Simulation summary

- Ta₂PdO₆ (P4̄2₁m, #113): r2SCAN crystal density 8.621 g/cc, mean nearest-neighbor separation 1.934 Å, unit-cell edge length a 4.751 Å, unit-cell parameter c 9.633 Å
- NiW₅ (Cmmm, #65): PBEsol+DMFT largest long-lived d-shell local moment in the paramagnetic state 0.089 μB, largest instantaneous d-electron local moment 1.072 μB, quasiparticle mass enhancement 1.092
- Sn₃HfSe₈ (P3̄m1, #164): r²SCAN+D3(BJ) crystal density 6.175 g/cc, mean nearest-neighbor separation 2.691 Å, unit-cell edge length a 7.626 Å, unit-cell parameter c 6.228 Å, ⟨d⟩ from the Hf site to its 6 NNs 2.687 Å
- Ni₆CoFeB₄ (Amm2, #38), under 4 GPa: PBEsol V/N 8.4 Å^3/atom
- Zn₂In₂Pb₃P₄ (P3̄m1, #164), lattice fixed to that of Pb₃Ag₂Zn₂P₄: HSE06 DOS near EF (about ±0.4 eV) 0.174 states/eV per atom
- Zr₆Si₂BC (C2/m, #12): r2SCAN E_f -0.80 eV per atom
- MnCaBaO₄ (I4mm, #107), uniaxial [001] strain of +1.5%: r²SCAN+rVV10 calculated energy gap 1.02 eV
- LaRbSe₂ (R3̄m, #166): r2SCAN V/N 34.3 Å^3/atom [expt.: volume 33.60 Å³/atom (153 K, diffraction)]